First-principles data

Compound  Symmetry  System  observed  Theory  Result
hexagonal MoP (molybdenum phosphide)  P-6m2  (11-20) plane strained biaxially by -1%  -  DFT (r2SCAN)  electronic density of states near the Fermi level (within about 0.2 eV) 0.378 states/eV per atom; average Fermi velocity 6.320 10⁵ m/s; energy difference ΔE with respect to the unstrained lattice 4.440 meV per atom; mean biaxial stress (tension positive) -4.960 GPa
CoPt3  Pm-3m  spins up-up-down-down  Co0.25Pt0.75 (Pm-3m): saturation moment per atom = 0.61 μB  MS0  net spin moment 0.0 Bohr magnetons per atom
tetragonal VPd6In  P4/mmm  pressure: 5 GPa  -  DFT (PBEsol)  net spin moment 0.0 Bohr magnetons per atom
tetragonal PdNiSi  P4/nmm  -  -  optB88-vdW  electronic density of states near the Fermi level (within about 0.2 eV) 0.140 states/eV per atom